Simulation summary

| Crystal | Symmetry | Case | Method | Remark | Result | measured |
|---|---|---|---|---|---|---|
| CoPd2Ni4 (11-20) surface | R3m, #160 | 6.4 Å film | DFT (PBEsol) | - | work function 4.6 eV | - |
| YTaN2O | Pnma, #62 | - | DFT (PBEsol) | - | mean electron effective mass 0.30 m_e | - |
| Ti5P3 | P63/mcm | neutral Ti vacancy (8-fold site), 32-atom cell | optB86b-vdW | - | density of states within about 0.4 eV of the Fermi level 0.873 states/eV per atom | - |
| CdZnSe2 (11-20) surface | R3m, #160 | 8.3 Å film | HSE06 hybrid DFT | - | electron affinity 3.8 eV | - |
| KMnF3 | Pnma | - | DFT (PBEsol) | not the ground state | largest spin moment on one atom 4.349 μB | ordered moment = 4.8 μB (for Mn, give or take 0.2, at 10 K, by neutron diffraction, on a powder) |
| Sc2PdCu (110) surface | P4/mmm, #123 | 6.9 Å film | DFT (PBEsol) | - | density of states within about 0.2 eV of the Fermi level 0.924 states/eV per atom | - |
| Hf3Sn2S3Se7 | P3m1, #156 | Cl atom occupying a S lattice site (site 2 of 3), 1 in 9 | r2SCAN+D3(BJ)-ATM | - | substitution energy 0.2 eV | - |
| Ca5Y3S8 | R-3m, #166 | neutral N interstitial, 32-atom cell, from the pure elements | TM | doubtful: it includes the strain energy of another functional's geometry | formation energy 0.8 eV | - |
| Cd7HgS7Se | R3m, #160 | neutral vacancy on the S sublattice (site 1 of 7), 48-atom cell, from the pure elements | HSE06 hybrid DFT | - | formation energy 3.1 eV | - |
| PbC2N2S2 | C2/c, #15 | neutral N-on-C antisite defect, 28-atom cell | HSE06 hybrid DFT | - | calculated widest gap near the Fermi level 1.781 eV; calculated gap between filled and empty levels 1.781 eV; net spin moment of the cell 1 μB; largest spin moment on one atom 0.729 μB | - |
| Ag6InAl | R-3, #148 | neutral vacancy on the In sublattice, 32-atom cell, from the pure elements | DFT (PBEsol) | doubtful | formation energy 1.5 eV | - |
| BaSr3Po4 | Pm-3m | - | HSE06 hybrid DFT | - | shear modulus (Hill average) 18.05 GPa; Young's modulus (Hill average) 45.19 GPa; energy of mixing from BaPo and SrPo in the Fm-3m structure 15.28 meV/atom; Poisson's ratio (Hill average) 0.252; longitudinal speed of sound in a polycrystal 2.972 km/s; transverse speed of sound in a polycrystal 1.712 km/s | - |
| BaPt4B4 | I4/m, #87 | - | HISS | - | density of states within about 0.2 eV of the Fermi level 0.156 states/eV per atom | - |
| CrIr3 | P6_3/mmc, #194 | neutral Ir-on-Cr antisite defect, 24-atom cell, Ir-rich | PET-OMat-S (machine-learned potential) | - | formation energy 0.4 eV | - |
| Cu2CrS4 | P-42m, #111 | ultrathin sheet, 2 layers | mTASK | - | ionization energy 5.5 eV | - |
| ScNi9Ge2 | P4/mmm, #123 | Si atom occupying a Ge lattice site, 1 in 8 | DFT (PBEsol) | - | substitution energy -0.7 eV | - |
| WMoSSe3 | P-6m2, #187 | neutral Se-on-W antisite defect (next to 6 S), 36-atom cell | GFN1-xTB (tight binding) | doubtful: it relaxed to a cell whose proportions differ from the given one's by over 8% | calculated gap between filled and empty levels 0.000 eV | - |
| Ra2ScPtO6 | Fm-3m, #225 | S atom occupying an O lattice site, 1 in 24 | r2SCAN+rVV10 | - | substitution energy 3.2 eV | - |
| Co8N (111) surface | Fm-3m, #225 | 16.4 Å film | DFT (PBEsol) | - | work function 5.3 eV | - |
| TiAu2 | I4/mmm | Zr substituting for Au, 1 in 18 | r2SCAN+rVV10 | - | density of states within about 0.4 eV of the Fermi level 0.581 states/eV per atom; spin polarisation near the Fermi level 21.05 %; net spin moment of the cell 7.886 μB; largest spin moment on one atom 0.970 μB | - |
| YAuSi | Pnma | (001) surface, 3.9 Å film | DFT (PBEsol) | doubtful | density of states within about 0.2 eV of the Fermi level 0.552 states/eV per atom | - |
| In4Ga2P5As | Cm, #8 | S atom occupying a P lattice site (site 2 of 5), 1 in 15 | HSE06 hybrid DFT | doubtful | substitution energy 0.6 eV | - |
| SrH2PbO2Br2 (010) surface | Cm, #8 | 10.1 Å film | r2SCAN meta-GGA | - | surface energy 0.5 J/m2 | - |
| Tl2ReBr6 | C2/m, #12 | Se atom occupying a Br lattice site (site 1 of 2), 1 in 24 | HSE06 hybrid DFT | not the ground state; doubtful: it includes the strain energy of another functional's geometry | substitution energy 1.5 eV | - |